Computed values

| Compound | Space group | System | Theory | Remark | Result | measured |
|---|---|---|---|---|---|---|
| CrSi2 | P6422 | - | PET-OMAD-S (machine-learned potential) | - | V/N 11.6 Å³/atom | volume 12.02 Å³/atom (diffraction) |
| Si2GeSn | P3m1 | -0.75% uniaxial strain along [1-100] | PBEsol | - | unit-cell parameter a 4.025 angstrom; c lattice constant 6.750 angstrom; ρ 4.316 g cm⁻³; nearest-neighbor distance averaged over all atoms 2.446 angstrom; shortest Si–neighbor distance in the first coordination shell 2.400 angstrom; d_max from Si to its first coordination shell 2.597 angstrom | - |
| CdBr2 | - | sheet | r2SCAN | without LO-TO splitting | maximum zone-center phonon frequency (no LO-TO splitting) 181 cm⁻¹ | - |
| Pd3Zn3Al2 | Pmm2 | - | PBE | - | V/N 14.8 Å³/atom | - |
| Ga3Al2BN6 | Cm | - | SevenNet-0 (machine-learned potential) | - | V/N 10.3 Å³/atom | - |
| BaPbO3 | Imma | starting space group Imma | r2SCAN | doubtful: it includes the strain energy of another functional's geometry | ΔE_f -1.96 eV/atom | - |
| InBi | P4/nmm | +1.2% uniaxial strain along [001] | PET-OMat-S (machine-learned potential) | - | lowest ω_opt(Γ) (< 0 if imaginary) 31.60 cm⁻¹ | - |
| Cs3CeBr6 | Fm-3m | at 1.5 GPa | PBE | - | largest local magnetic moment (spin contribution) 0.944 Bohr magnetons | - |
| AgSe | F-43m | - | LDA | - | V/N 24.0 Å³/atom | - |
| Janus SnSSe | P3m1 | - | PET-OMat-S+D3(BJ) (machine-learned potential) | - | V/N 24.2 Å³/atom | - |
| ZnHfO3 | Cm | - | PBE | - | ρ 7.811 g cm⁻³; nearest-neighbor distance averaged over all atoms 1.983 angstrom; unit-cell parameter a 13.87 angstrom; lattice parameter b 3.336 angstrom; c lattice constant 5.426 angstrom; ∠(a, c) of the conventional cell 98.67 deg | - |
| TaWCo4 | F-43m | - | MACE-MPA-0 (machine-learned potential) | - | lowest ω_opt(Γ) (< 0 if imaginary) 60.02 cm⁻¹ | - |
| Fe6Zn2BN | P4/mmm | - | PBE | - | density of states N(E) averaged over approximately E_F ± 0.2 eV 0.896 states/eV per atom; near-E_F spin polarization -46.07 %; largest local magnetic moment (spin contribution) 1.551 Bohr magnetons | - |
| CaAl2HfO6 | P4/mmm | - | r2SCAN | - | ΔE_f -3.26 eV/atom | - |
| K2NiF4-type Ba2SnO4 | - | -1.5% equibiaxial strain in (110) | PBEsol | - | out-of-plane strain normal to (110) 1.156 % | - |
| WMo2 | P-3m1 | +1.5% uniaxial strain along [0001] | PBEsol | - | V/N 15.6 Å³/atom | - |
| W3CrCu2B | Fd-3m | - | PBE | - | V/N 12.9 Å³/atom | - |
| Mg3Se2Te | P3m1 | biaxially strained by +1.5% in the (0001) plane, cell otherwise fixed | PET-OMat-S (machine-learned potential) | - | energy difference ΔE with respect to the unstrained lattice 3.753 meV atom⁻¹; direction-averaged in-plane stress σ_ip (positive for tension) 1.323 GPa | - |
| CoCd2TeO6 | Fm-3m | - | PBE | - | density of states N(E) averaged over approximately E_F ± 0.2 eV 0.615 states/eV per atom; near-E_F spin polarization -92.34 %; largest local magnetic moment (spin contribution) 2.518 Bohr magnetons | - |
| Co3NiGeSi3 | R3 | [11-20]–[1-100] shear strain: +1.5% | PET-OMat-S (machine-learned potential) | - | energy difference ΔE with respect to the unstrained lattice 0.772 meV atom⁻¹; tangential stress 1.442 GPa | - |
| chalcopyrite CuGaSe2 | - | under 4 GPa pressure | WC | - | theoretical band gap E_g 0.28 eV | CuGaSe2 (chalcopyrite, I-42d) at ambient pressure: band gap 1.68 eV |
| FePtNi6 | P4/mmm | - | PET-OMat-S (machine-learned potential) | - | G_VRH 89.24 GPa; E_VRH 232.0 GPa; stiffness matrix element C11 264.8 GPa; stiffness matrix element C12 157.9 GPa; stiffness matrix element C13 155.5 GPa; stiffness matrix element C33 270.2 GPa | - |
| TiMo2SnS8 | C2/m | -0.8% equibiaxial strain in (001) | PET-OMat-S (machine-learned potential) | - | V/N 20.8 Å³/atom | - |
| SrBi3 | Pm-3m | - | PBEsol | - | Drude plasma energy ħω_p averaged over directions 6.583 eV; ρ_0λ averaged over transport directions 12.58 10⁻¹⁶ Ω m² | - |
| Bi-IV | - | - | LDA | doubtful: it includes the strain energy of another functional's geometry | energy relative to the R-3m phase 40.32 meV atom⁻¹ | - |
| InAlO3 | R3 | - | MACE-MPA-0 (machine-learned potential) | - | lowest ω_opt(Γ) (< 0 if imaginary) 137.6 cm⁻¹ | - |
| SnSi5Ge6 | Cm | +1% uniaxial strain along [010] | rev-vdW-DF2 | - | hole effective mass m_h* harmonically averaged over directions 0.124 m_0 | - |
| ferroelectric LiNbO3 | R3c | +3% biaxial strain in the (11-20) plane | WC | - | theoretical E_g (direct) 3.295 eV | unstrained LiNbO3 (R3c): smallest direct gap 4.0 eV (single crystal, 298 K, direct transition) |
| BaCaTi2O6 | P4mm | +1.5% equibiaxial strain in (001) | rigid-ion Morse (force field) | doubtful | energy difference ΔE with respect to the unstrained lattice 4.140 meV atom⁻¹; direction-averaged in-plane stress σ_ip (positive for tension) 3.561 GPa | - |
| ScTaO4 | P21 | - | PBEsol | - | G_VRH 99.54 GPa; E_VRH 256.7 GPa; Poisson's ratio (Hill) 0.289; polycrystalline longitudinal sound velocity 6.710 km/s; polycrystalline transverse sound velocity 3.654 km/s | - |
| MgZn5O6 | P31m | -0.75% equibiaxial strain in (0001) | PBE | - | V/N 12.3 Å³/atom | - |
| SnSiO4 | Cmmm | +2.25% shear strain between [001] and [010] | PBEsol | - | lowest ω_opt(Γ) (< 0 if imaginary) 135.4 cm⁻¹; ε_∞ (isotropic average) 4.081; long-wavelength index of refraction (isotropic average) 2.020 | - |